Simulation summary

zinc-blende Si0.5Ge0.5 (F-43m) was studied in AFQMC, where its volume equals 21.1 Å³ per atom.
VAg2CuTe4 (P-42m) was studied in DFT-LDA, where its volume equals 26.9 Å³ per atom.
Within DFT (PBEsol), CuNiY2C (P4/mmm) is found to have a volume of 17.2 Å³ per atom.
AlGaBAs3 (P3m1) (P = 7.5 GPa) was studied in WC, where its volume equals 18.4 Å³ per atom.
Zn4O3S (I-42m) was studied in r2SCAN+D3(BJ), where its volume equals 13.3 Å³ per atom.
Al3GaIn4Sb8 (I-4m2) was studied in r2SCAN meta-GGA, where its volume equals 32.1 Å³ per atom.
Within r2SCAN meta-GGA, RhFe2Mo (I4/mmm) (remark: doubtful) is found to have a volume of 13.3 Å³ per atom.
Within PET-OMat-S (machine-learned potential), AgNiBa2As2 (P-6m2) is found to have a volume of 26.7 Å³ per atom.
Within MS1, Ga5RhLa (P4/mmm) is found to have a volume of 19.2 Å³ per atom.
In experiments on PtK2S2 (Immm) at ambient pressure, the volume is 23.82 Å³/atom (diffraction). Within AM05, PtK2S2 (Cmc21) (P = 3 GPa) is found to have a volume of 23.0 Å³ per atom.
TiRuNiAl (P4mm) was studied in TPSS, where its volume equals 13.3 Å³ per atom.
AlZnSbTe (R3m) (ε_[1-100] = +1%, uniaxial) was studied in r2SCAN meta-GGA, where its volume equals 29.2 Å³ per atom.
Within HSEsol, TiMo2Co (Imm2) is found to have a volume of 14.3 Å³ per atom.
In the lab, TaO (Fm-3m) shows a volume of 10.50 Å³/atom (diffraction). TaO (R-3m) was studied in HISS, where its volume equals 10.8 Å³ per atom.
ordered W0.5Mo0.5Pt2 (P4/mmm) was studied in SevenNet-l3i5 (machine-learned potential), where its volume equals 15.7 Å³ per atom.
Within r2SCAN meta-GGA, Pt2RbSe3 (R-3m) is found to have a volume of 27.1 Å³ per atom.